Task: estimate the SevenNet-l3i5 (machine-learned potential) result for InLaNb2O7 (space group I-4m2).
Answer: lowest optical phonon at the zone centre (negative if imaginary) -52.20 cm⁻¹

Q: What does DFT (PBEsol) give for TaSiCSn (space group P3m1) (P = 10 GPa)?
A: The density of states within about 0.4 eV of the Fermi level is 0.670 states/eV per atom.

Q: What does r2SCAN meta-GGA give for Mg3ScGaO6 (space group R3m) (+2.25% shear strain between [1-100] and [0001])?
A: The hole mass (harmonic mean over directions) is 1.299 m_e.

Task: estimate the DFT-LDA result for silicon carbide (SiC) (space group P-6m2).
Answer: shear modulus (Hill average) 170.1 GPa, Young's modulus (Hill average) 400.6 GPa, elastic constant C11 499.8 GPa, elastic constant C12 88.98 GPa and elastic constant C13 31.72 GPa
Experimentally, SiC (phase not stated) has a Young's modulus of 430 GPa (bulk value). Experimentally, SiC (α, P63mc) has a shear modulus of 191 GPa (polycrystal, dynamic resonance).

Q: What does DFT (PBEsol) give for alpha-PbO2-type tin dioxide (space group Pbcn) (-2.25% [100] uniaxial strain)?
A: The lowest optical phonon at the zone centre (negative if imaginary) is 137.5 cm⁻¹, the mean electronic relative permittivity is 4.809 and the long-wavelength refractive index (mean over directions) is 2.193.
As measured, unstrained SnO2 (rutile, P42/mnm) has an electronic permittivity of 3.9 and a refractive index of 2 (approximate).

Q: What does AM05 give for wurtzite cadmium telluride (space group P6_3mc)?
A: The shear modulus (Hill average) is 12.52 GPa, the Young's modulus (Hill average) is 33.67 GPa, the elastic constant C11 is 54.60 GPa, the elastic constant C12 is 29.69 GPa and the elastic constant C13 is 23.87 GPa.
In experiments on CdTe (F-43m), the shear modulus is 14.2 GPa and the Young's modulus is 35.9 GPa (ceramic, 298 K, hot pressed).

Task: estimate the GLLB-SC result for SnZnH6 (space group Imma).
Answer: hole mass (harmonic mean over directions) 0.468 m_e

Q: What does PBE+D3(BJ) give for CdI2-type magnesium iodide (space group P-3m1) ((0001) biaxial strain, ε = +2.4%)?
A: The volume is 34.6 Å³/atom.
Measurements on unstrained MgI2 (P-3m1) find a volume of 34.18 Å³/atom (150 K, diffraction).

Task: estimate the CHGNet 0.3.0 (machine-learned potential) result for Ni3Cu2SbO8 (space group R-3m).
Answer: volume 10.9 Å³/atom

Task: estimate the DFT-LDA result for SnGeO4 (space group Cmmm) (remark: without LO-TO splitting).
Answer: highest zone-center phonon 794 cm-1

Q: What does PET-OMat-S (machine-learned potential) give for zinc-blende SiGe (space group F-43m)?
A: The energy relative to the I-4m2 structure is -323.6 meV/atom.

Q: What does DFT (PBEsol) give for fluorite-type CuAl2 ((111) biaxial strain, ε = -0.5%)?
A: The volume is 15.6 Å³/atom.
Experiment gives unstrained CuAl2 (I4/mcm) a volume of 14.96 Å³/atom (diffraction).

Q: What does DFT (PBEsol) give for Ti2CSi (space group R-3m) (P = 2 GPa)?
A: The volume is 12.7 Å³/atom.

Q: What does MACE-MPA-0 (machine-learned potential) give for Ca2CoAg (space group P4/mmm) (-1% biaxial strain in the (001) plane)?
A: The volume is 22.7 Å³/atom.

Q: What does r2SCAN meta-GGA give for Ga2GeSiO7 (space group Cm)?
A: The mean distance from the Ga site to its 6 nearest neighbours is 2.089 Å.

Task: estimate the r2SCAN meta-GGA result for Pb4SSe3 (space group Imma).
Answer: formation energy -0.69 eV/atom

Q: What does HSE06 hybrid DFT give for AlIn3Sc2N6 (space group Pm) (+2% [100] uniaxial strain)?
A: The computed band gap is 2.74 eV.

Q: What does revPBE give for Hf3Si3N8 (space group R3)?
A: The computed band gap is 2.82 eV.

Q: What does DFT-LDA give for GeGa4Te7 (space group P-3m1)?
A: The volume is 25.7 Å³/atom.

Task: estimate the MACE-MPA-0 (machine-learned potential) result for PtMnGe (space group P4_2/mmc) (remark: without LO-TO splitting).
Answer: highest zone-center phonon 214 cm-1

Q: What does PBE+U give for Ga2Cr2K2O7 (space group P-3m1)?
A: The volume is 21.3 Å³/atom.

Task: estimate the DFT (PBEsol) result for Sn6SiO8 (space group P6_3mc) ((0001) biaxial strain, ε = -0.8%).
Answer: electron effective mass 0.34 m_e

Task: estimate the PET-OMat-S (machine-learned potential) result for Sc2InYN4 (space group P2/m) (remark: without LO-TO splitting).
Answer: highest zone-center phonon 593 cm-1

Task: estimate the DFT (PBE) result for ZnCuO2 (space group P-6m2).
Answer: formation energy -0.89 eV/atom